Calculated properties

DFT (LDA) run on tin dioxide (SnO2) (I-42d, tetragonal) (remark: doubtful: it relaxed to a cell whose proportions differ from the given one's by over 8%) finished: elastic constant C33 = 6.12 GPa, elastic constant C44 = 1.41 GPa, Poisson's ratio (Hill average) = 0.326, longitudinal speed of sound in a polycrystal = 1.853 km/s, transverse speed of sound in a polycrystal = 0.942 km/s, elastic Debye temperature = 114.6 K; vs experimental value: SnO2 (P42/mnm): Poisson's ratio 0.29 (single crystal, Voigt-Reuss-Hill average of ultrasonic elastic constants), Debye temperature 570 K; SnO2 (rutile, P42/mnm): longitudinal speed of sound 6.91 km/s (polycrystal), transverse speed of sound 3.75 km/s (polycrystal)
evGW0@r2SCAN run on tellurium hexafluoride (TeF6) (Im-3m, cubic), at 6 GPa finished: calculated band gap = 11.1 eV
DFT (r2SCAN) run on CsKSnF6 (P312, trigonal), on the lattice of CsTlSnF6 finished: calculated smallest direct gap = 6.306 eV
vdW-DF-cx run on Ti5NbRu6 (Immm, orthorhombic) (remark: doubtful: it includes the strain energy of another functional's geometry) finished: formation energy = -0.7 eV per atom
PET-OMAD-S (machine-learned potential) run on Ir8Li3MgGe4 (I4/mmm, tetragonal) finished: bulk modulus = 184 GPa
DFT-PBEsol run on VCoGe (Pnma, orthorhombic), -1% biaxial strain in the (100) plane finished: density of states within about 0.4 eV of the Fermi level = 0.865 states/eV per atom, energy relative to the unstrained cell = 2.705 meV/atom, mean in-plane stress, positive in tension = -3.560 GPa
PET-OMat-S (machine-learned potential) run on In2CuAu3Sn3 (P3m1, trigonal) (remark: without LO-TO splitting) finished: highest zone-center phonon = 161 cm⁻¹
LAK run on Y2Re2CSi2 (C2/m, monoclinic), at 12 GPa finished: density of states within about 0.2 eV of the Fermi level = 0.482 states/eV per atom
PET-OMat-S (machine-learned potential) run on Li3GaH6 (C2/m, monoclinic) finished: lowest optical phonon at the zone centre (negative if imaginary) = 173.0 cm⁻¹
DFT (r2SCAN) run on Cd5BeS3Se3 (P3m1, trigonal) finished: calculated band gap = 1.2 eV
LDA (VWN) run on Pt2In (P63/mmc, hexagonal), +1% biaxial strain in the (0001) plane finished: density of states within about 0.2 eV of the Fermi level = 0.346 states/eV per atom
CHGNet 0.3.0 (machine-learned potential) run on layered perovskite Sr2VO4 finished: volume = 14 Å³ per atom; vs experimental value: volume 13.22 Å³/atom (diffraction)
rSCAN run on Zr2GeAsTe2 (P-4m2, tetragonal) (remark: doubtful: it includes the strain energy of another functional's geometry) finished: formation energy = -0.9 eV per atom
hybrid DFT (HSE06) run on CdBe4S2Se3 (I-4m2, tetragonal) finished: volume = 18 Å³ per atom
DFT-PBEsol run on Cr4Co2CAs (P-3m1, trigonal) finished: bulk modulus = 232 GPa
hybrid DFT (HSE06) run on Mg4Pd3Cu (R-3m, rhombohedral) (remark: without LO-TO splitting) finished: highest zone-center phonon = 283 cm⁻¹